Computed values

TiBr4 (Pa-3); PBE0; theoretical least direct gap: 4.90 eV
RbSb (P212121); r2SCANh; lattice constant a: 7.229 Å; lattice constant b: 7.411 Å; lattice constant c: 12.898 Å [experimental value: a = 7.197, b = 7.315, c = 12.815 Å (diffraction, on the paper's own axes)]
ReO3-type ScF₃; PBE+D3; isotropic shear modulus: 41.4 GPa; isotropic Young's modulus: 108 GPa; isotropic Poisson's ratio: 0.304; elastic constant C11: 241 GPa; elastic constant C12: 17.5 GPa; elastic constant C13: 17.5 GPa
dreyerite (BiVO₄); r2SCAN0; lattice constant a: 7.261 Å; lattice constant c: 6.398 Å [experimental value: a = 7.3, c = 6.457 Å (powder)]
NbI5 (P-1), on the r2SCAN+rVV10 structure; HLE17; theoretical band gap: 0.8 eV [experimental value: NbI5 (phase not stated): band gap 1.0 eV]
alpha-P4S3 (Pnma); GGA-PBE (remark: it relaxed far from the starting structure); volume: 35 Å³/atom [experimental value: volume 24.29 Å³/atom (diffraction)]
kamiokite (Fe₂Mo₃O₈); revPBE+D3 (remark: D3 may have made this false); spin moment of Fe: 3.33 μB; spin moment of Mo: 0.02 μB [experimental value: ordered moment 4.6 μB (for Fe, 4.2 K, neutron powder diffraction)]
cubic Laves phase HfV₂; r2SCAN0 (remark: in its own antiferromagnetic order); magnetic moment: 0.0 μB/atom
rock-salt CrN (Fm-3m); optB88-vdW; volume: 9 Å³/atom [experimental value: volume 8.92 Å³/atom (diffraction)]
CeB₆ (Pm-3m); DFT-LDA; lattice constant a: 4.057 Å [experimental value: a = 4.13 Å (D2_1 (CaB6 type))]
LiGdF4 (I41/a); r2SCAN+D3; spin moment of Gd: 6.87 μB
NH₄Cl phase III; rev-vdW-DF2; elastic constant C33: 46.8 GPa; elastic constant C44: 14.6 GPa; elastic constant C66: 14.6 GPa